Computed values

Task: estimate the GGA-PBEsol result for TaV2Ni6Zn3 (space group Cmmm).
Answer: Debye temperature from elastic constants 437.7 K

Q: What does GGA-PBEsol give for CuCoW (space group I4mm) (lattice parameters set to WRuCu values)?
A: The DOS within ~0.2 eV of E_F is 0.742 states/eV per atom and the avg. Fermi velocity v_F is 1.539 10⁵ m/s.

Task: estimate the r²SCAN result for In₆K (space group Pm-3m).
Answer: cell volume per atom 46.7 A^3/atom

Q: What does HSE give for Ti₂ZrN₃ (space group I4/mmm)?
A: The calculated E_gap is 0.00 eV.

Q: What does r²SCAN give for Co₄AsP₃Te₄ (space group Cm)?
A: The crystallographic density D_x is 7.287 g cm⁻³, the mean nearest-neighbour distance is 2.364 Å, the a is 9.676 Å, the unit cell dimension b is 7.331 Å, the c lattice constant is 7.584 Å and the angle between the a and c axes of the conventional cell is 129.3 °.

Task: estimate the B3LYP result for HfCs₂ClBr₅ (space group I4mm).
Answer: calculated E_gap 4.80 eV

Task: estimate the LDA+SOC result for NiAs-type aluminum arsenide (space group P6₃/mmc) ([0001] axis strained by +2%, remaining dimensions unchanged).
Answer: DOS within ~0.2 eV of E_F 0.230 states/eV per atom and avg. Fermi velocity v_F 6.131 10⁵ m/s

Q: What does LDA give for Fr2AsOF5 (space group I4mm) (-1.6% uniaxial strain along [110])?
A: The calculated smallest direct gap is 3.314 eV.

Task: estimate the r²SCAN result for Cu₂BaO₄ (space group I4₁/a).
Answer: ΔE_f -1.42 eV atom⁻¹

Task: estimate the r²SCAN result for Nb₄Ta₃ (space group I4/mmm).
Answer: lowest zone-centre optic mode frequency (negative when imaginary) 37.09 1/cm

Task: estimate the r²SCAN result for Fe₃Pt₂Pd₃ (space group R-3m) (remark: not the ground state).
Answer: ΔE_f -0.15 eV atom⁻¹

Q: What does r²SCAN give for Sn₂Mg₂SiO₈ (space group C2/m)?
A: The cell volume per atom is 11.3 A^3/atom.

Q: What does SOGGA give for MoNiCl₆ (space group R-3)?
A: The net magnetic moment μ is 0.00 μB per atom.

Q: What does mBEEF give for PtCePO (space group P4/nmm)?
A: The DOS within ~0.2 eV of E_F is 1.215 states/eV per atom.

Task: estimate the GGA-PBEsol result for Ru₉O₁₀ (space group P-1).
Answer: Debye temperature from elastic constants 391.3 K

Task: estimate the r2SCAN+rVV10 result for C₆H₁₈Cr₂N₁₂ (space group R-3) (uniaxially strained by -0.8% along [1-100]).
Answer: c lattice constant 10.78 Å, crystallographic density D_x 1.588 g cm⁻³, mean nearest-neighbour distance 1.121 Å, shortest C–X distance (X in the first shell) 1.164 Å, longest C bond length in the first coordination shell 1.164 Å and average strain perpendicular to the loading direction 0.215 %

Experiment gives NbNi2Sn (Fm-3m) a volume of 14.58 Å³/atom (diffraction).
Task: estimate the LDA result for NbNi2Sn (space group Fm-3m).
Answer: cell volume per atom 13.9 A^3/atom

Task: estimate the mBEEF result for Ag₂YbP₂ (space group P-3m1).
Answer: ΔE_f -0.37 eV atom⁻¹

Q: What does MACE-MPA-0 (machine-learned potential) give for Sn₆CoPd (space group R-3) (remark: doubtful: the cell is unstable against strain in DFT)?
A: The single-crystal elastic constant C11 is 76.65 GPa, the single-crystal elastic constant C12 is 78.46 GPa, the single-crystal elastic constant C13 is 55.85 GPa, the single-crystal elastic constant C33 is 61.88 GPa and the single-crystal elastic constant C44 is -155.7 GPa.

Task: estimate the r²SCAN result for MgGeO3 (space group Pbca).
Answer: lowest zone-centre optic mode frequency (negative when imaginary) 59.36 1/cm

Task: estimate the HSE result for LaSc3As4Se4 (space group Pm) (+2.25% biaxial strain in the (010) plane, other dimensions held).
Answer: mean nearest-neighbour distance 2.737 Å, shortest Se–X distance (X in the first shell) 2.781 Å and longest Se bond length in the first coordination shell 3.468 Å

Task: estimate the r2SCANh result for MnMg₄Se₄Te (space group I-4).
Answer: net magnetic moment μ 0.50 μB per atom

Q: What does r²SCAN give for Cs5CuAs2 (space group R-3m)?
A: The harmonic mean of the directional hole effective masses is 0.876 mₑ.

Q: What does r²SCAN give for MgCdHg2Te4 (space group I-42m)?
A: The lowest zone-centre optic mode frequency (negative when imaginary) is 22.08 1/cm.

Task: estimate the r²SCAN result for MgSe₂ (space group P6₃/mmc).
Answer: calculated E_gap 0.00 eV

Task: estimate the SevenNet-0 (machine-learned potential) result for scandium tantalate (space group Cmmm) (uniaxially strained by +1% along [010]).
Answer: cell volume per atom 12.3 A^3/atom

Q: What does GGA-PBEsol give for Bi₂Ba₅OSe (space group P4/mmm)?
A: The cell volume per atom is 37.1 A^3/atom.

Task: estimate the optB88-vdW result for NiAgIr6 (space group P4/mmm).
Answer: cell volume per atom 14.6 A^3/atom

Q: What does r²SCAN give for SnGa₂La₅ (space group I4/mcm)?
A: The ΔE_f is -0.65 eV atom⁻¹.

Task: estimate the LDA result for HgN2 (space group C2/m) (at 2 GPa).
Answer: cell volume per atom 16.4 A^3/atom

Q: What does MACE-MPA-0 (machine-learned potential) give for Zr2PtNiGe2 (space group R3m)?
A: The ΔE_f is -0.85 eV atom⁻¹.

Task: estimate the r²SCAN result for Ga₂NiFe₄ (space group R-3m).
Answer: ΔE_f -0.16 eV atom⁻¹